Calculated properties

magnesium selenide (P4₂/mnm) | GGA-PBEsol | calculated energy band gap: 2.5 eV [lab value: MgSe (zinc blende, F-43m): band gap = 4.05 eV (300 K)]
ordered Cd₀.₅Hg₀.₅S (C2) | r²SCAN+D3(BJ)-ATM | calculated energy band gap: 1.2 eV
Nowotny–Juza lithium zinc arsenide | SCAN | calculated energy band gap: 1.1 eV [lab value: band gap = 1.5 eV (direct)]
LaScTa₂O₈ (C2), -2% biaxial strain in the (100) plane | HSE | calculated energy band gap: 5.4 eV
perovskite potassium zinc fluoride | GW (G0W0 from r²SCAN) | calculated energy band gap: 7.9 eV
Gd₄O₄SeS (C2/m) | RS-DDH | calculated energy band gap: 3.7 eV
In3GaP4 (P3m1) | GGA-PBEsol | calculated energy band gap: 0.5 eV [lab value: In0.75Ga0.25P (P63mc): band gap = 1.6 eV (nanostructure, 10 K, photoluminescence assigned to band-to-band emission)]
YZr₂N₃ (I4/mmm), +0.5% biaxial strain in the (001) plane | HSE | calculated energy band gap: 0.0 eV